Q: What does r²SCAN give for Zr2C (R-3m)?
A: The lattice parameter a is 3.339 Å, the lattice constant c is 16.16 Å, the volumetric mass density is 6.208 g/cc and the average nearest-neighbour interatomic distance is 2.299 Å.

Task: estimate the r²SCAN result for LaZn2HgSi (I4mm).
Answer: lattice parameter a 4.278 Å, lattice constant c 11.10 Å, volumetric mass density 8.147 g/cc and average nearest-neighbour interatomic distance 2.698 Å

Task: estimate the r²SCAN result for LuAl2Si2 (P-3m1) (-0.8% biaxial strain in the (0001) plane).
Answer: lattice parameter a 4.130 Å, lattice constant c 6.436 Å, volumetric mass density 4.980 g/cc, average nearest-neighbour interatomic distance 2.555 Å, shortest Si nearest-neighbour distance 2.472 Å and maximum distance from Si to its first-shell neighbors 2.521 Å

Q: What does r²SCAN give for CsRbLiRhBr6 (P3m1) (-1.5% (11-20) biaxial strain)?
A: The lattice parameter a is 7.408 Å, the lattice constant c is 6.337 Å, the volumetric mass density is 4.405 g/cc, the average nearest-neighbour interatomic distance is 2.750 Å, the shortest Li nearest-neighbour distance is 2.661 Å and the maximum distance from Li to its first-shell neighbors is 2.684 Å.

Q: What does r²SCAN give for W2HfSi2C5 (P3m1)?
A: The lattice parameter a is 3.196 Å, the lattice constant c is 14.07 Å, the volumetric mass density is 8.838 g/cc and the average nearest-neighbour interatomic distance is 1.960 Å.

Q: What does HSE06 give for Cs4Na2Li2TeSe3 (Fmm2) (under 4.5 GPa pressure)?
A: The lattice parameter a is 9.381 Å, the b is 9.414 Å, the lattice constant c is 15.41 Å, the volumetric mass density is 4.666 g/cc, the average nearest-neighbour interatomic distance is 2.988 Å and the shortest Se nearest-neighbour distance is 2.712 Å.

Q: What does HSE06 give for KRbLaYTe4 (P2/m) (+0.8% biaxial strain in the (001) plane)?
A: The lattice parameter a is 8.050 Å, the b is 4.647 Å, the lattice constant c is 8.761 Å, the volumetric mass density is 4.593 g/cc, the average nearest-neighbour interatomic distance is 3.272 Å and the shortest La nearest-neighbour distance is 3.223 Å.

Task: estimate the r²SCAN result for In2Al3N5 (R-3m).
Answer: lattice parameter a 3.031 Å, lattice constant c 37.67 Å, volumetric mass density 6.327 g/cc, average nearest-neighbour interatomic distance 2.114 Å, shortest In nearest-neighbour distance 2.276 Å and maximum distance from In to its first-shell neighbors 2.277 Å

Q: What does r²SCAN give for chalcopyrite copper indium diselenide (I-42d) (under 4 GPa pressure)?
A: The lattice parameter a is 5.693 Å, the lattice constant c is 11.46 Å, the volumetric mass density is 6.015 g/cc, the average nearest-neighbour interatomic distance is 2.423 Å, the shortest In nearest-neighbour distance is 2.579 Å and the maximum distance from In to its first-shell neighbors is 2.579 Å.
Experimentally, CuInSe2 (chalcopyrite, I-42d) at ambient pressure has a = 5.8, c = 11.5 Å and a density of 5.77 g/cm³.

Task: estimate the r²SCAN result for EuGe2-type barium disilicide (-1.5% (0001) biaxial strain).
Answer: lattice parameter a 3.996 Å, lattice constant c 5.432 Å, volumetric mass density 4.279 g/cc, average nearest-neighbour interatomic distance 2.709 Å, shortest Ba nearest-neighbour distance 3.304 Å and maximum distance from Ba to its first-shell neighbors 3.304 Å
Experimentally, BaSi2 (high-pressure form, EuGe2 type, P-3m1) has a density of 4.26 g/cm³. Experimentally, unstrained BaSi2 (P-3m1) has a = 4.047, c = 5.33 Å (experimental value quoted from Evers).

Q: What does HSE06 give for SrBeSbH (P3m1) (uniaxial [0001] strain of +1.5%)?
A: The lattice parameter a is 4.214 Å, the lattice constant c is 4.993 Å, the volumetric mass density is 4.746 g/cc, the average nearest-neighbour interatomic distance is 1.981 Å, the shortest Sr nearest-neighbour distance is 2.486 Å and the maximum distance from Sr to its first-shell neighbors is 2.486 Å.

Task: estimate the r²SCAN result for Ba4SiGeS4Se4 (Pm).
Answer: lattice parameter a 6.979 Å, b 6.880 Å, lattice constant c 9.049 Å, volumetric mass density 4.413 g/cc, average nearest-neighbour interatomic distance 2.505 Å and lattice parameter β (conventional cell) 108.7 degrees

Q: What does r²SCAN give for cadmium diarsenide (I4_122)?
A: The lattice parameter a is 8.057 Å, the lattice constant c is 4.706 Å, the volumetric mass density is 5.702 g/cc, the average nearest-neighbour interatomic distance is 2.537 Å and the mean separation ⟨d⟩ between cadmium and its 4 closest neighbors is 2.724 Å.
In the lab, it shows a = 7.954, c = 4.678 Å (tetragonal, 300 K) and a density of 5.64 g/cm³ (tetragonal).

Task: estimate the r²SCAN result for RbLiZnO2 (I-4m2).
Answer: lattice parameter a 3.488 Å, lattice constant c 11.50 Å, volumetric mass density 4.506 g/cc, average nearest-neighbour interatomic distance 2.213 Å and mean separation ⟨d⟩ between rubidium and its 22 closest neighbors 3.343 Å

Task: estimate the r²SCAN result for Sr2Pt3Zn (R-3m).
Answer: lattice parameter a 5.688 Å, lattice constant c 12.75 Å, volumetric mass density 11.52 g/cc, average nearest-neighbour interatomic distance 2.831 Å and mean separation ⟨d⟩ between strontium and its 16 closest neighbors 3.278 Å

Q: What does r²SCAN give for FrPtF6 (R-3m) (+1% (0001) biaxial strain) (remark: doubtful: two programs disagree under PBEsol)?
A: The lattice parameter a is 5.827 Å, the lattice constant c is 15.69 Å and the out-of-plane strain normal to (0001) is -1.005 %.

Task: estimate the PBEsol result for tin (Fm-3m).
Answer: lattice parameter a 4.729 Å, volumetric mass density 7.458 g/cc, average nearest-neighbour interatomic distance 3.344 Å and mean separation ⟨d⟩ between tin and its 12 closest neighbors 3.344 Å
In the lab, Sn (white, I41/amd) shows a density of 7.304 g/cm³ (293.15 K).

Task: estimate the HSE06 result for Zn3S2Te (Imm2).
Answer: lattice parameter a 4.010 Å, b 12.03 Å, lattice constant c 5.644 Å, volumetric mass density 4.733 g/cc, average nearest-neighbour interatomic distance 2.399 Å and mean separation ⟨d⟩ between zinc and its 4 closest neighbors 2.458 Å

Q: What does HSE06 give for GaScIn2N4 (Cm) (-1% biaxial strain in the (100) plane)?
A: The lattice parameter a is 10.57 Å, the b is 3.163 Å, the lattice constant c is 5.471 Å, the volumetric mass density is 7.375 g/cc, the average nearest-neighbour interatomic distance is 2.188 Å and the shortest N nearest-neighbour distance is 2.144 Å.

Task: estimate the PBEsol result for ScCdInO4 (R3m).
Answer: lattice parameter a 3.445 Å, lattice constant c 27.79 Å, volumetric mass density 5.863 g/cc and average nearest-neighbour interatomic distance 2.104 Å

Q: What does r²SCAN give for Cu3Au2Sn (C2/m) (-3% (010) biaxial strain)?
A: The lattice parameter a is 8.636 Å, the b is 3.669 Å, the lattice constant c is 6.236 Å, the volumetric mass density is 12.55 g/cc, the average nearest-neighbour interatomic distance is 2.632 Å and the shortest Au nearest-neighbour distance is 2.627 Å.

Q: What does HSE06 give for Sr2BiI (R-3m)?
A: The lattice parameter a is 4.922 Å, the lattice constant c is 23.74 Å, the volumetric mass density is 5.113 g/cc, the average nearest-neighbour interatomic distance is 3.386 Å and the mean separation ⟨d⟩ between iodine and its 6 closest neighbors is 3.641 Å.

Task: estimate the r²SCAN result for Pd3Se2 (R32) (at 5 GPa).
Answer: lattice parameter a 6.371 Å, lattice constant c 7.708 Å, volumetric mass density 8.772 g/cc, average nearest-neighbour interatomic distance 2.502 Å, shortest Pd nearest-neighbour distance 2.502 Å and maximum distance from Pd to its first-shell neighbors 2.751 Å

Task: estimate the r²SCAN result for Rb2Li2TeSe (Imma) (uniaxial [001] strain of +2%).
Answer: lattice parameter a 6.742 Å, b 6.778 Å, lattice constant c 15.77 Å, volumetric mass density 3.606 g/cc, average nearest-neighbour interatomic distance 3.000 Å and shortest Te nearest-neighbour distance 2.900 Å

Task: estimate the r²SCAN result for palladinite (palladium(II) oxide).
Answer: lattice parameter a 3.056 Å, lattice constant c 5.371 Å, volumetric mass density 8.105 g/cc and average nearest-neighbour interatomic distance 2.034 Å
When it is measured, a = 3.043, c = 5.337 Å (tetragonal, 1968 measurement) and the density is 8.31 g/cm³.

Task: estimate the r²SCAN result for MgCuZnCdSe4 (I-4) (under 6 GPa pressure).
Answer: lattice parameter a 5.684 Å, lattice constant c 11.10 Å, volumetric mass density 5.388 g/cc, average nearest-neighbour interatomic distance 2.389 Å, shortest Se nearest-neighbour distance 2.333 Å and maximum distance from Se to its first-shell neighbors 2.571 Å

Task: estimate the r²SCAN+D3(BJ) result for Zr3TiP2Se4 (Pm).
Answer: lattice parameter a 6.376 Å, b 3.683 Å, lattice constant c 9.383 Å, volumetric mass density 5.413 g/cc, average nearest-neighbour interatomic distance 2.597 Å and lattice parameter β (conventional cell) 103.1 degrees

Task: estimate the PBEsol result for PtPdAgIn (Cmm2).
Answer: lattice parameter a 4.242 Å, b 4.251 Å, lattice constant c 7.253 Å, volumetric mass density 13.31 g/cc, average nearest-neighbour interatomic distance 2.775 Å and mean separation ⟨d⟩ between indium and its 12 closest neighbors 2.849 Å

Q: What does r²SCAN give for InAlN2 (P3m1) (uniaxial [1-100] strain of +1.6%)?
A: The lattice parameter a is 3.344 Å, the lattice constant c is 5.440 Å, the volumetric mass density is 5.409 g/cc, the average nearest-neighbour interatomic distance is 1.953 Å, the shortest Al nearest-neighbour distance is 1.860 Å and the maximum distance from Al to its first-shell neighbors is 2.008 Å.

Q: What does r²SCAN give for SrMgAg5 (I-4m2) (uniaxial [001] strain of +0.75%)?
A: The lattice parameter a is 7.250 Å, the lattice constant c is 5.527 Å, the volumetric mass density is 7.445 g/cc, the average nearest-neighbour interatomic distance is 2.844 Å, the shortest Sr nearest-neighbour distance is 3.139 Å and the maximum distance from Sr to its first-shell neighbors is 3.404 Å.

Task: estimate the r²SCAN result for ScZrN (P-6m2).
Answer: lattice parameter a 3.189 Å, lattice constant c 10.85 Å, volumetric mass density 5.221 g/cc and average nearest-neighbour interatomic distance 2.368 Å

Q: What does r²SCAN give for YSc2In2N5 (Cm)?
A: The lattice parameter a is 10.88 Å, the b is 3.291 Å, the lattice constant c is 8.013 Å, the volumetric mass density is 6.331 g/cc, the average nearest-neighbour interatomic distance is 2.268 Å and the lattice parameter β (conventional cell) is 118.9 degrees.